DFT results

## Li2TlI3 (P-4m2), at 4 GPa
AM05 results
theoretical lowest direct bandgap: 3.206 eV

## ordered AlAs₀.₆Sb₀.₄ (I4̄m2)
revPBE0 results
theoretical lowest direct bandgap: 2.337 eV

## Ga₃AlPAs₃ (P3m1), (0001) in-plane biaxial strain of -2%
HSE06 results
theoretical lowest direct bandgap: 1.894 eV
strain energy: 10.52 meV per atom
average of the two in-plane principal stresses (tension taken as positive): -3.903 GPa

## Ga₃AlN₃P (R3m), (0001) in-plane biaxial strain of -1%
r2SCAN+SOC results
theoretical lowest direct bandgap: 0.381 eV

## ordered In₀.₅Al₀.₅N (P3m1), at p = 2 GPa
MN15 results
theoretical lowest direct bandgap: 3.768 eV
measured: In0.5Al0.5N (alloy, wurtzite, P63mc): optical gap 2.56 eV (film, sputtered on sapphire, degenerate n-type 10^20-10^21 cm-3, Burstein-Moss shifted)

## alpha-silver gallium oxide (R3̄m), at p = 10 GPa
HLE17 results
theoretical lowest direct bandgap: 2.674 eV
measured: AgGaO2 (β, cristobalite structure, Pna21) at ambient pressure: band gap 2.18 eV

## ScMoN3 (Ama2), +4.5% biaxial strain in the (100) plane
PBEsol results
theoretical lowest direct bandgap: 1.316 eV

## CuCdGaS₃ (Cm), (001) in-plane biaxial strain of +3%
HSE06 results
theoretical lowest direct bandgap: 1.338 eV
strain energy: 10.79 meV per atom
average of the two in-plane principal stresses (tension taken as positive): 2.691 GPa

## AsNO (I212121)
MGGAC results
theoretical lowest direct bandgap: 4.053 eV

## Zn₃AsBr₃ (Pm)
r2SCAN results
theoretical lowest direct bandgap: 1.644 eV

## cadmium diarsenide (I4₁22), under uniaxial strain of -0.8% in the [110] direction
GLLB-SC results
theoretical lowest direct bandgap: 1.215 eV

## BaBeSbH (P3m1)
LAK results
theoretical lowest direct bandgap: 2.384 eV

## GaBr₂I (P1̄), at p = 6 GPa
DD-r2SCANH results
theoretical lowest direct bandgap: 4.244 eV

## Ba₃La₄O₉ (R32)
HSE06 results
theoretical lowest direct bandgap: 4.390 eV

## ZrPt₃S₈ (P3̄m1)
HSE06+D3(BJ) results
theoretical lowest direct bandgap: 1.506 eV
harmonic average of the effective mass of holes over crystal directions: 0.782 m0
VRH shear modulus G: 31.01 GPa
modulus of elasticity (Hill average): 77.65 GPa
elastic tensor component C11: 161.3 GPa
elastic tensor component C12: 51.39 GPa

## palladium diphosphide (C2/c), at the lattice parameters of PdAs₂
HSE06 results
theoretical lowest direct bandgap: 1.155 eV

## CdZn₇Se₂Te₆ (Pmm2)
HSE06 results
theoretical lowest direct bandgap: 1.915 eV

## yttrium orthoaluminate (R3̄c)
B3PW91 results
theoretical lowest direct bandgap: 7.170 eV

## Li₇TaO₆ (R3), (0001) in-plane biaxial strain of -1.2%
r2SCAN results
theoretical lowest direct bandgap: 5.268 eV

## Rb2LiScCl6 (Fm-3m)
CAM-B3LYP results
theoretical lowest direct bandgap: 8.516 eV

## LuTi2TaO8 (I-4m2)
DD-r2SCANH results
theoretical lowest direct bandgap: 5.025 eV

## 1T-titanium disulfide
HSE06+D3(BJ) results
theoretical lowest direct bandgap: 1.075 eV

## MgZn₅S₄Se₂ (P3m1), (0001) in-plane biaxial strain of +2%
PBEsol+D3(BJ) results
theoretical lowest direct bandgap: 1.900 eV

## KNaAsH (P3m1), at the lattice parameters of KNaPH
HISS results
theoretical lowest direct bandgap: 2.332 eV

## CuIn3As2Se2 (P-4m2)
SCAN0 results
theoretical lowest direct bandgap: 1.101 eV

## Cd₂Zn₂TeS₃ (Cm)
TPSSh results
theoretical lowest direct bandgap: 1.127 eV

## In₃Al₃P₂Sb₄ (P3m1), at p = 1.5 GPa
HSE06 results
theoretical lowest direct bandgap: 0.248 eV

## MgZn₄STe₄ (I4̄)
HSE06 results
theoretical lowest direct bandgap: 2.430 eV

## Y₅InN₆ (P2/m), (010) in-plane biaxial strain of +0.8%
GW (G₀W₀@r2SCAN) results
theoretical lowest direct bandgap: 1.309 eV

## BiRhI₆ (C2)
r2SCAN+D3(BJ) results
theoretical lowest direct bandgap: 1.446 eV

## LiInTe2 (P-3m1), at 2 GPa
PBE0+SOC results
theoretical lowest direct bandgap: 2.162 eV
measured: LiInTe2 (chalcopyrite, I-42d) at ambient pressure: band gap 1.46 eV

## roquesite (copper indium sulfide)
HSE06 results
theoretical lowest direct bandgap: 1.234 eV
measured: band gap 1.55 eV (chalcopyrite, single crystal, 4.2 K, photoluminescence)